{"formula": "Sc₂S₂Se", "sg": "I-4m2", "case": "(100) slab, 7.5 Å thick", "xc": "PBE", "theoretical lowest direct band-gap energy E_dir [eV]": 0.443}
{"formula": "anti-PbCl2-type Cs₂Se", "case": "(001) slab, 21.4 Å thick", "xc": "r2SCAN", "theoretical lowest direct band-gap energy E_dir [eV]": 2.132}
{"formula": "TlBiSeTe", "sg": "R3m", "case": "(11-20) slab, 8.7 Å thick", "xc": "HSE06@PBE", "theoretical lowest direct band-gap energy E_dir [eV]": 1.510}
{"formula": "In₂GaP₂As", "sg": "Imm2", "xc": "HSE06@PBE", "theoretical lowest direct band-gap energy E_dir [eV]": 1.273}
{"formula": "AgInGe₂O₆", "sg": "R-3", "case": "(11-20) slab, 5.2 Å thick", "xc": "HSE06@PBE", "theoretical lowest direct band-gap energy E_dir [eV]": 2.732}
{"formula": "ordered CdS₀.₅Se₀.₅", "sg": "P3m1", "case": "(11-20) slab, 4.2 Å thick", "xc": "PBE+D3(BJ)", "theoretical lowest direct band-gap energy E_dir [eV]": 2.462}
{"formula": "ordered Hf₀.₅Zr₀.₅O₂", "sg": "I4₁/a", "case": "(110) slab, 3.6 Å thick", "xc": "PBE0@PBE", "theoretical lowest direct band-gap energy E_dir [eV]": 6.364}
{"formula": "low quartz (SiO₂)", "case": "(0001) slab, 16.4 Å thick", "xc": "PW91", "theoretical lowest direct band-gap energy E_dir [eV]": 3.955, "expt.": "bulk SiO2 (P42/mnm): optical gap = 8.75 eV (single crystal, 290 K, optical absorption threshold)"}
{"formula": "ordered Ga₀.₇₅Al₀.₂₅As", "sg": "Cm", "case": "(010) slab, 4.0 Å thick", "xc": "PBE0@PBE", "theoretical lowest direct band-gap energy E_dir [eV]": 3.228, "expt.": "Ga0.75Al0.25As (alloy, F-43m): band gap = 1.81 eV (film, 300 K, direct, reflectivity)"}
{"formula": "AlP", "case": "(110)-oriented film, with a thickness of about 10 Å", "xc": "HSE06@PBE", "theoretical lowest direct band-gap energy E_dir [eV]": 2.008}
{"formula": "zinc-blende InP", "sg": "F-43m", "case": "(110) surface, 8.4 Å film", "xc": "PBEsol", "theoretical lowest direct band-gap energy E_dir [eV]": 1.204, "expt.": "InP (F-43m): band gap = 1.3 eV (p-type)"}
{"formula": "SnO₂", "case": "(001)-oriented film, with a thickness of about 8 Å", "xc": "PBEsol", "theoretical lowest direct band-gap energy E_dir [eV]": 0.736}
{"formula": "CuTaS₃", "sg": "Pnma", "case": "(001) slab, 17.5 Å thick", "xc": "PBEsol", "theoretical lowest direct band-gap energy E_dir [eV]": 0.318, "expt.": "bulk CuTaS3 (Pnma): band gap = 1.24 eV (photoluminescence)"}
{"formula": "CuPt-ordered GaAlAs2", "sg": "R3m", "case": "(11-20) surface, 12.1 Å film", "xc": "PBE", "theoretical lowest direct band-gap energy E_dir [eV]": 1.286}
{"formula": "Al2O3", "sg": "R3m", "xc": "HSE06@PBE", "theoretical lowest direct band-gap energy E_dir [eV]": 5.924, "expt.": "Al2O3 (corundum (alpha), R-3c): optical gap = 8.8 eV (300 K, optical spectroscopy)"}
{"formula": "Ga₂AlN₃", "sg": "Immm", "case": "(010) slab, 8.3 Å thick", "xc": "PBE0@PBE", "theoretical lowest direct band-gap energy E_dir [eV]": 3.583, "expt.": "Ga2AlN3 (alloy, P63mc): band gap = 4.09 eV (film, photoluminescence peak)"}